PBE gives Li4MnCo3O8 [R-3m] (-3% biaxial strain in the (0001) plane) a cell volume per atom of 8 Å³/atom.
LDA predicts that tetragonal ordered CdS0.5Se0.5 [P4/nmm] has a cell volume per atom of 21 Å³/atom.
MACE-MPA-0 (machine-learned potential) gives cubic ordered Hf0.5Zr0.5Mo2 [F-43m] (at 15 GPa) a cell volume per atom of 17 Å³/atom.
PW91 predicts that hexagonal La2O3 [P-3m1] (+3% biaxial strain in the (0001) plane) has a cell volume per atom of 17 Å³/atom. In the lab, unstrained La2O3 (Ia-3) shows a volume of 18.62 Å³/atom (diffraction).
vdW-DF-cx gives hexagonal CdTe (at 1 GPa) a cell volume per atom of 34 Å³/atom. When CdTe (F-43m) at ambient pressure is measured, the volume is 34.01 Å³/atom (diffraction).
r²SCAN gives monoclinic Al3YO6 [C2/m] (-3.6% biaxial strain in the (001) plane) a cell volume per atom of 11 Å³/atom.
PBE gives orthorhombic Pd3Rb2Te4 [Fddd] (+1% uniaxial strain along [100]) a cell volume per atom of 33 Å³/atom.
EAM (force field) predicts that orthorhombic W2Ta [Fmmm] (+1.5% uniaxial strain along [010]) has a cell volume per atom of 17 Å³/atom.
PBE predicts that monoclinic ScYSi2O7 [C2] has a cell volume per atom of 12 Å³/atom.
LDA predicts that orthorhombic GaInPSb [Pmm2] (-1% biaxial strain in the (001) plane) has a cell volume per atom of 26 Å³/atom.
CHGNet 0.3.0 (machine-learned potential) predicts that monoclinic Co2TiZrSi4 [Pm] (+3% biaxial strain in the (100) plane) has a cell volume per atom of 14 Å³/atom.
LDA gives Ti5CN4 [C2/m] a cell volume per atom of 9 Å³/atom.
MACE-MPA-0 (machine-learned potential) gives trigonal Al2Cu9Co [P-3m1] (at 2.5 GPa) a cell volume per atom of 12 Å³/atom.
PBE gives orthorhombic NbTaAsP [Imm2] (-1.2% biaxial strain in the (010) plane) a cell volume per atom of 17 Å³/atom.
PET-OMAD-S (machine-learned potential) predicts that orthorhombic Ti3TaSi4 [Pmmm] (+1.6% uniaxial strain along [100]) has a cell volume per atom of 15 Å³/atom.
PET-OMat-S (machine-learned potential) gives tetragonal TaScBa2O6 [P4/mmm] a cell volume per atom of 14 Å³/atom.